DFT results

1. GaAl4AsSb4 (space group P1), (010) surface, 6.5 Å film: HSE06@PBE CBM depth below vacuum 4.6 eV
2. sodium bismuth tetrafluoride(11-20) slab (space group R-3m, #166), thickness t = 8.0 Å: LDA CBM depth below vacuum 2.3 eV
3. TiPdAlAs (space group Pmn21), (100) surface, 3.6 Å film: PBE CBM depth below vacuum 4.2 eV
4. ordered In₀.₅Ga₀.₅S₀.₅Se₀.₅ (space group Cm, #8), ultrathin sheet, 2-layer slab: vdW-DF2 (remark: doubtful) CBM depth below vacuum 4.6 eV
5. wurtzite aluminium nitride(11-20) slab, thickness t = 11.0 Å: PBEsol CBM depth below vacuum 2.9 eV; vs measured: AlN (P63mc): electron affinity = 1.9 eV
6. ordered Cd₀.₂₅Zn₀.₇₅S, (11-20) slab, film thickness ~8 Å, plane indexed on the ordered lattice, Te replacing the outermost S atoms: revPBE CBM depth below vacuum 3.6 eV
7. rutile rhodium(IV) oxide(001) slab, thickness t = 6.2 Å: PBEsol CBM depth below vacuum 5.4 eV
8. ordered Mo₀.₅W₀.₅S₂ (space group Cm, #8), ultrathin sheet, 3-layer slab: LDA (remark: doubtful) CBM depth below vacuum 4.4 eV
9. Bi₃SbTe₆ (space group Pm, #6), ultrathin sheet, 2-layer slab: PBE+D3 (remark: doubtful) CBM depth below vacuum 4.5 eV
10. ordered Mg₀.₅Hg₀.₅S(11-20) slab (space group R3m, #160), thickness t = 8.3 Å: revPBE CBM depth below vacuum 4.3 eV
11. α-germanium(II) selenide, ultrathin sheet, 1 monolayer: r2SCAN CBM depth below vacuum 3.3 eV; vs measured: GeSe (Pnma): electron affinity = 4.27 eV (ionisation energy less the band gap)
12. BiSbTe₃ (space group R3m, #160), ultrathin sheet, 2-layer slab: PBE+D3(BJ) (remark: doubtful) CBM depth below vacuum 4.3 eV
13. boron monoarsenide (space group P-6m2, #187), ultrathin sheet, 4-layer slab: rev-vdW-DF2 (remark: doubtful) CBM depth below vacuum 4.6 eV
14. rock-salt rubidium hydride(110) slab, thickness t = 16.8 Å: HSE06@PBE CBM depth below vacuum 0.8 eV
15. YScAlN3 (space group P3m1), (11-20) surface, 9.6 Å film: PBE CBM depth below vacuum 2.1 eV
16. NaSbSeTe(11-20) slab (space group R3m, #160), thickness t = 4.2 Å: PBEsol CBM depth below vacuum 3.0 eV
17. AlScGaN₃(110) slab (space group I4mm, #107), thickness t = 6.5 Å: PBEsol CBM depth below vacuum 2.7 eV
18. wurtzite indium monoantimonide(11-20) slab, thickness t = 4.7 Å: PW91 CBM depth below vacuum 3.4 eV; vs measured: InSb (zincblende, F-43m): electron affinity = 4.59 eV (298 K)
19. beta-Si3N4 (space group P63/m), (0001) surface, 4.4 Å film: HSE06@PBE CBM depth below vacuum 4.2 eV; vs measured: Si3N4 (amorphous): electron affinity = 2 eV
20. ordered ZnS₀.₅Se₀.₅(010) slab (space group Pmc2₁, #26), thickness t = 6.8 Å: HSE06@PBE CBM depth below vacuum 3.6 eV
21. Sc₂GaN₃(010) slab (space group Immm, #71), thickness t = 8.9 Å: PBEsol CBM depth below vacuum 3.2 eV
22. carbon(10-11) slab (space group R-3, #148), film thickness: 13.4 Å, termination: H: HSE06@PBE CBM depth below vacuum 0.8 eV
23. HfSSe (space group P63mc), sheet, 1 layer: PBE+D3(BJ) CBM depth below vacuum 5.6 eV
24. chalcopyrite-type zinc tin diphosphide(110) slab, thickness t = 6.0 Å: rev-vdW-DF2 CBM depth below vacuum 5.2 eV; vs measured: ZnSnP2 (chalcopyrite, I-42d): electron affinity = 4.25 eV
25. Sc2Sb2SeS2Te3, sheet: PBEsol (remark: doubtful) CBM depth below vacuum 4.7 eV
26. K₄ZnAs₂(11-20) slab (space group R-3m, #166), thickness t = 14.2 Å: PBEsol CBM depth below vacuum 2.5 eV
27. ordered GeS₀.₅Se₀.₅ (space group P2₁/m, #11), ultrathin sheet, 1 monolayer: LDA CBM depth below vacuum 3.5 eV
28. ordered HgSe₀.₅Te₀.₅(11-20) slab (space group P3m1, #156), thickness t = 9.1 Å: PBE CBM depth below vacuum 4.6 eV
29. BiAsO4 (space group I41/a), (001) surface, 8.7 Å film: LAK CBM depth below vacuum 4.2 eV
30. silicon(IV) oxide, (100) slab, thickness: approx. 8 Å: PBEsol+D3(BJ) CBM depth below vacuum 4.1 eV
31. plumbous fluoride(111) slab (space group Fm-3m, #225), thickness t = 6.9 Å: LDA CBM depth below vacuum 2.6 eV
32. MoTeSe (space group C2/m, #12), ultrathin sheet, 1 monolayer: LDA CBM depth below vacuum 3.8 eV